Calculated properties

We ran PET-OMAD-S (machine-learned potential) on LiNbOsSn (space group F-43m) and found that its volume is 15.6 Å³/atom.
When MgNiPI (space group #25) is calculated with r²SCAN, the volume is 24.3 Å³/atom.
When InGa4AlSb6 (space group Pmm2) is calculated with MS0, the volume is 29.9 Å³/atom.
When gillespite-type SrCrSi₄O₁₀ is calculated with GGA-PBEsol, the volume is 13.5 Å³/atom. When SrCrSi4O10 (P4/ncc) is measured, the volume is 13.50 Å³/atom (diffraction).
When Mn₂Co₄SiGe (space group #123) is calculated with HSE, the volume is 11.3 Å³/atom.
When Na5H4F (space group R-3m) is calculated with r²SCAN, the volume is 13.2 Å³/atom.
When NdS₃ (space group #63) (at 1 GPa) is calculated with rev-vdW-DF2, the volume is 20.1 Å³/atom.
When FeCo2Sn (space group P4/mmm) is calculated with GGA-PBEsol, the volume is 12.9 Å³/atom.
We ran SevenNet-l3i5 (machine-learned potential) on BaPd₂Ga (space group #59) and found that its volume is 24.5 Å³/atom.
We ran GGA-PBEsol on Y4PtGa3 (space group Imm2) (at 1.5 GPa) and found that its volume is 22.3 Å³/atom.
We ran GGA-PBEsol on NbB12 (space group Fm-3m) and found that its volume is 7.5 Å³/atom.
We ran r2SCAN+D3(BJ) on CdAsI (space group #11) and found that its volume is 33.7 Å³/atom.